Simulation summary

Crystal & Symmetry & Functional & Result & observed \\
\hline
cubic Co$_{2}$FeAl & No. 225 & PBE+D2 & average band velocity magnitude at E$_{F}$ 6.196 10⁵ m/s; maximum spin magnetic moment on a single atom 2.743 μB & CoFe0.5Al0.5 (Pm-3m): ordered moment 2.68 μB (film, 10 nm, for Fe, 300 K, XMCD sum rules) \\
diamond cubic Si & Fd-3m & MS2 & V/N 20.1 Å3/atom & volume 20.02 Å³/atom (300 K, diffraction) \\